First-principles data

| formula | symmetry | case | functional | remark | result | experiment |
|---|---|---|---|---|---|---|
| SiH2 adsorbed on the α-quartz SiO2 (0001) surface (9.7 geminal silanols nm⁻²) | - | 0.70 intact molecules per nm² | HSE06-D3//r2SCAN+rVV10 | the same calculation in r2SCAN+rVV10 missed its lab check | adsorption energy (negative if bound) -1.21 eV | - |
| the gas-phase dissociative ionization e⁻ + CrBr4 → CrBr3 + Br⁺ + 2 e⁻ | - | - | r2SCAN-D4//ωB97X-D3(BJ) | not checked against measurements | thermochemical threshold energy at 0 K 14.23 eV | - |
| PCl3 adsorbed at the bare (-111) face of monoclinic ZrO2 | - | 0.75 intact molecules per nm² | r2SCAN+rVV10 | at best metastable, as a reacted form is lower in r2SCAN+rVV10 | shortest bond from adsorbate Cl to surface Zr 2.68 Å; shortest bond from adsorbate P to surface O 1.70 Å; largest change in P-Cl bond length on adsorption 0.254 Å | - |
| gas-phase reaction BH2Br → BH + HBr | - | - | RPBE//PBE0-D3(BJ) | not checked against measurements | reaction enthalpy at 298 K 426.8 kJ/mol | - |
| TiF4 on unpassivated, bare Ru(0001) | - | 0.99 intact molecules per nm² | vdW-DF2 | - | shortest bond from adsorbate Ti to surface Ru 2.57 Å | - |
| gas-phase dissociative ionization e⁻ + PH(NMe2) → PH + NMe2⁺ + 2 e⁻ | - | - | PBE0-D3(BJ)//ωB97X-D3(BJ) | not checked against measurements; a ground state's spin is unsure; the ion is taken intact, though it has a lower isomer | thermochemical threshold energy at 0 K 11.56 eV | - |
| T-phase (P42/nmc) Hf0.5Zr0.5O2 (001) film with 6 layers of metal ions and vacuum on both sides | - | Miller indices referred to a 3.6 × 3.6 × 5.2 Å cell, alternating Hf and Zr planes, 1 O each replaced by 2 Cl per surface per 26 Å² cell | r2SCAN+rVV10 | not checked against measurements; the film left that phase as it relaxed, and what it became depends on the search | mean bond length of O bound to 4 cations (at the surface) 2.18 Å; mean Bader charge of O bound to 4 cations (at the surface) -1.34 e | - |
| hydrogen-covered silicon (001) 2×1 surface | - | reaction GeH2(g) + H* → GeH3* (insertion in a surface bond) at a surface Si atom, surface supercell of 2.36 nm² | transition-state theory on ωB97M-V//r2SCAN+rVV10 with a CCSD(T) cluster correction | not checked against measurements | log10 of the rate constant of crossing the barrier in s⁻¹ (from the adsorbed state, 400 °C) 11.1; log10 of the rate constant of crossing the barrier in s⁻¹ (from the adsorbed state, 600 °C) 11.7; log10 of the rate constant of crossing the barrier in s⁻¹ (from the adsorbed state, 800 °C) 12.1; log10 of the rate constant of crossing the barrier in s⁻¹ (from the adsorbed state, 1000 °C) 12.3 | - |
| monoclinic (P21/c) HfO2 with Sm on 18.8% of the cation sites and compensating vacancies on 4.69% of the O sites | - | stress-free, one quasi-random Hf26Sm6O61 cell | LDA | not checked against measurements | shortest edge of the pseudocubic cell 5.151 Å; middle edge of the pseudocubic cell 5.172 Å; longest edge of the pseudocubic cell 5.278 Å | - |
| vapor-phase conversion of ZnCl2 and CH3 into ZnCl and CH3Cl by an abstraction mechanism | - | - | PW6B95-D3(BJ)//ωB97X-D3(BJ) | the same calculation in ωB97M-V missed its lab check on activation energies | activation enthalpy at 298 K (from separated reactants, doublet path) 79.2 kJ/mol | - |
| OH adlayer on the Co/Si-terminated CoSi2(110) surface | - | A = 1.21 nm² | rev-vdW-DF2 | the surface itself rearranges | work function (9.9 per nm²) 3.99 eV; mean Bader charge per adsorbate (9.9 per nm²) -0.77 e; work function (11.5 per nm²) 4.22 eV; mean Bader charge per adsorbate (11.5 per nm²) -0.78 e | - |
| amorphous Al2O3 with 7.2 OH per nm² | - | reaction Mo(CO)6 → Mo(CO)5* + CO at a full inhibitor layer of benzenethiol (bound by PhSH + OH* → C6H5S* + H2O; 2.7 per nm²), 1.11 nm² cell, gas at 10 Pa | transition-state theory on optB88-vdW//r2SCAN+rVV10 | not checked against measurements; an unconfirmed saddle; one patch of a glass that a learned potential made; the slab has a lower form; with estimated vibrations | log10 of the net rate per site in s⁻¹, ignoring competing reactions (150 °C) -20.5; log10 of the net rate per site in s⁻¹, ignoring competing reactions (250 °C) -16.6; log10 of the net rate per site in s⁻¹, ignoring competing reactions (350 °C) -14.0 | - |
| clean (101) surface of TiO2 (anatase, I4_1/amd) | - | etch step SF4(g) → F (on 1 Ti) + SF3 (on 1 O) (SF4 breaking its S-F bond), in-plane cell area of 1.16 nm² | r2SCAN+rVV10 | - | highest occupied level of the slab (before the step, relative to vacuum) -7.85 eV; lowest unoccupied level of the slab (before the step, relative to vacuum) -4.97 eV; change in the cell's outward dipole (with the products adsorbed, from the surface before the step) -0.23 e Å | - |
| amorphous InGaZnO4 (cooled at 270 K/ps) | - | O atom (of a hydroxyl; neighbours In at 2.12 Å (which has 6 O), In at 2.30 Å (6 O), In at 2.41 Å (4 O); H at 1.022 Å; 1.02 Å from the defect) at interstitial H (charge -1; as a hydroxyl; nearest metals Zn at 2.6 Å, In at 2.7 Å, In at 2.7 Å, In at 2.7 Å and In at 2.9 Å) | HSE06 ΔSCF on r2SCAN geometries | a learned potential made the glass; it may ionize in a larger cell; metals trap two of the electrons, and in HSE06 such forms are almost never as stable as charge +1; without the cell's charged background, about 0.2 eV higher per unit of positive charge | core-level O 1s binding-energy shift (relative to its element's mean in the defect-free film) 0.41 eV | - |
| wurtzite InN | P63mc | interstitial Na, with chemical potentials relative to the elements of -0.84 eV for Na | r2SCAN with HSE06 band edges + a hydrogenic model with r2SCAN's band mass | an unsure finite-size correction; a lower state may be missing; not checked against measurements | formation energy with Fermi level at valence band top (charge 0) 1.30 eV | - |
| gas-phase dissociative electron attachment e⁻ + SeMe(SMe) → Se(SMe)⁻ + CH3 | - | - | CCSD(T)//ωB97X-D3(BJ) | not checked against measurements | thermochemical threshold energy at 0 K 0.42 eV | - |
| Sn7Ir3 | Im-3m | - | r2SCAN | - | lattice constant a 9.429 Å | a = 9.353 Å (diffraction) |
| β-Ga2O3 | - | oxygen divacancy, q = 0, 3-fold coordinated O site, host O–Ga bond lengths 1.84–1.94 Å | r2SCAN | the vacancy's electrons may be shared out unevenly | Bader charge of Ga (mean over 4 atoms 2.2 Å from the defect's centre) 1.32 e; Bader charge of O (mean over 4 atoms 2.4 Å from the defect's centre) -1.29 e; Bader charge of Ga (mean over 2 atoms 2.5 Å from the defect's centre) 1.88 e; Bader charge of O (mean over 4 atoms 3.8 Å from the defect's centre) -1.31 e; Bader charge of O (mean over 4 atoms 4.0 Å from the defect's centre) -1.31 e; Bader charge of O (mean over 2 atoms 4.2 Å from the defect's centre) -1.31 e | - |
| a-GaZnO (Ga:Zn = 1:5) | - | hydroxyl's H at interstitial H (charge -1; with two electrons trapped on metals) | HSE06 on r2SCAN geometries | such values missed their lab check, which had only other elements; a learned potential made the glass; some sites may ionize in a larger cell; most sites include a lasting rearrangement of the glass; most sites are probably less stable than at charge +1 | size of the quadrupole coupling C_Q of ²H (mean over 8 sites) 0.238 MHz; size of the quadrupole coupling C_Q of ²H (lowest of 8 sites) 0.157 MHz; size of the quadrupole coupling C_Q of ²H (highest of 8 sites) 0.289 MHz; scatter (1σ) of the size of the quadrupole coupling C_Q of ²H (over 8 sites) 0.042 MHz | - |
| post-reaction complex of the ligand exchange IrF6 + AlCl3 → IrClF5 + AlCl2F in the gas phase | - | S = 3/2 | ωB97X-D3(BJ) | - | Al-F distance (bond that the reaction forms) 1.64 Å; Al-F Mayer bond order (bond that the reaction forms) 1.18 | - |
| rutile TiO2 | - | (100) film strained 50% of the way to the lattice of WO2, space group C2 | PBEsol | not checked against measurements | strain energy relative to the stress-free cell 40.1 meV per formula unit; mean in-plane stress (positive if tensile) -4.0 GPa; strain imposed on the film's plane through the basal lattice constant (positive if tensile) 3.23 %; strain imposed on the film's plane through lattice constant c (positive if tensile) -2.90 % | - |
| gas-phase negative ion formation via e⁻ + InCl2(OCH2CF3) → InCl(OCH2CF3)⁻ + Cl | - | - | r2SCAN-D4//ωB97X-D3(BJ) | not checked against measurements | thermochemical threshold energy at 0 K 0.44 eV | - |
| CuAu-ordered Ga0.5Al0.5As | - | gadolinium substituting for aluminum, ordered alloy | r2SCAN with HSE06 band edges | - | only stable charge 0.00 e | - |
| the first transition state in the aqueous cleavage of the Si-Ge bond of SiH3-GeH3 (a cluster model of SiGe) by water | - | 3 further explicit waters, in pure water, direct path with no adduct; at this point: Si-O forms, Si-Ge breaks and 2 H transfers | B3LYP-D4/C-PCM | - | Si-Ge distance (bond to the leaving group) 2.828 Å; magnitude of the imaginary frequency 390 cm-1; Si-O distance (forming bond) 1.772 Å; angle between the forming bond and the bond to the leaving group 172 degrees | - |
| VO2Br → VO2 + Br (gas phase) | - | - | CCSD(T)//ωB97X-D3(BJ) | not checked against measurements; some of this molecule's thresholds have a large triples correction | bond dissociation energy at 0 K 3.89 eV | - |
| elementary step SiHI3* → SiI3* + H* at the Co/Si-terminated (100) surface of CoSi | - | - | optB88-vdW//rev-vdW-DF2 | not checked against measurements; an adsorbate has partly split | reaction energy (each species adsorbed separately) 0.02 eV | - |
| breaking of the silicon–silicon bond in SiH(GeH3)(SiH3)-SiH3 (a molecular model of SiGe) by the OH⁻ ion in water | - | with 3 extra explicit water molecules and 1 M etchant, via an associative route | LC-ωPBE-D3(BJ)/SMD//B3LYP-D4 | this method missed its lab check; in ωB97M-V/SMD it lies below a neighboring minimum, so is no barrier from that side | Gibbs energy of the third transition state relative to the separated reactants (H transfer, 25 °C) 62.1 kJ/mol | - |
| gaseous NiO(CO)3 | - | - | r2SCAN-D4//ωB97X-D3(BJ) | the singlet is spin-contaminated, so the true gap may be twice this; a species has a lower, rearranged form | energy of the singlet relative to the triplet 53.4 kJ/mol | - |
| near-interfacial V_O defect with one N atom added, a-HfO2 on a-In2O3 | - | 5.4 Å from interface 1 on the amorphous HfO2 side | TASK | one site in one model; a metastable level in HSE06; the defect moves or rebonds away from this site; includes a wider rearrangement of the stack; an unsure charge correction; the same calculation in HSE06 missed its lab check | transition level above valence band of amorphous In2O3 (+4/+3) 0.46 eV | - |
| bixbyite In2O3 | Ia-3 | P on O's site | HSE06 | the host's gap may be too narrow; not checked against measurements | transition level above valence band (+3/+1) 2.15 eV; transition level below conduction band (+3/+1) 0.45 eV | - |
| the first transition state in the aqueous cleavage of the Si-O bond of Si(OH)3-OSi(OH)3 (a cluster model of SiO2) by two HF | - | 3 further explicit waters, etchant at 1 mol/L, its parts already together, associative path; at this point: Si-F forms | B3LYP-D4/C-PCM | - | Si-O distance (bond to the leaving group) 1.638 Å; magnitude of the imaginary frequency 168 cm-1; Si-F distance (forming bond) 2.138 Å; angle between the forming bond and the bond to the leaving group 86 degrees | - |
| Ti2N | P4_2/mnm | Si_i migration | RPBE on r2SCAN geometries | not checked against measurements; a lower, disordered structure isn't counted | migration barrier (along [001]) 0.26 eV; migration barrier (in all three dimensions) 2.16 eV; solution energy at the highest saddle (against bulk Si) 3.18 eV; energy of the true interstitial above the lowest form, where it takes a host atom's site 0.08 eV; migration barrier as a true interstitial, never resting on a host atom's site 0.17 eV | - |